With r2SCAN, we obtain for AsCaInMgSi [P3m1] a ΔH_f of -0.7 eV per atom.

Calculations on CdNi4Zr [F-43m] with BEEF-vdW yield a ΔH_f of -0.4 eV per atom.

Experimentally, Bi4Te5 (P-3m1) has a formation enthalpy of -149.2 kJ/mol (powder, 298 K, EMF of concentration cells). Calculations on Bi4Te5 [C2/m] with r2SCAN+rVV10 yield a ΔH_f of -0.2 eV per atom.

Calculations on Ca3O13Sr2V3 [P2_1/m] with r2SCAN+U yield a ΔH_f of -3.0 eV per atom.

With r2SCAN, we obtain for AgSe8Y5 [C2/m] a ΔH_f of -1.9 eV per atom.

With HSE06, we obtain for Zn(OH)F (zinc hydroxyfluoride) [P2_12_12_1] a ΔH_f of -1.7 eV per atom.

Calculations on CsLi17Nb18O36 [P-3m1] with r2SCAN yield a ΔH_f of -2.6 eV per atom.

With r2SCAN, we obtain for Ca6Mg7Pt16 [Fm-3m] a ΔH_f of -0.8 eV per atom.

With r2SCAN, we obtain for Ta3Zr2 [P4_2/mnm] (spin polarization neglected) a ΔH_f of 0.1 eV per atom.

With r2SCAN, we obtain for Ga2N7P3 [P2_12_12] a ΔH_f of -0.4 eV per atom.

Calculations on Co31Cu6Ge2Pt9 [P3m1] with r2SCAN yield a ΔH_f of -0.1 eV per atom.

Calculations on BaCu2Mg2P4Sr2 [P-3m1] with HSE06 yield a ΔH_f of -1.0 eV per atom.

Calculations on BiLa3O4Se3 [Amm2] with r2SCAN yield a ΔH_f of -2.6 eV per atom.

Calculations on AlGa2Ir2 [I4/mmm] with r2SCAN yield a ΔH_f of -0.5 eV per atom.

With r2SCAN, we obtain for C2HfN2NbSc2 [Cmmm] a ΔH_f of -1.5 eV per atom.

Calculations on KNa2O4P [I-42m] with r2SCAN yield a ΔH_f of -2.4 eV per atom.